Ni3Sn4 (C2/m), -0.5% uniaxial strain along [001] by MACE-MPA-0 (machine-learned potential) → volume 18.3 A^3/atom [observed: unstrained Ni3Sn4 (C2/m): volume = 17.86 Å³/atom (diffraction)]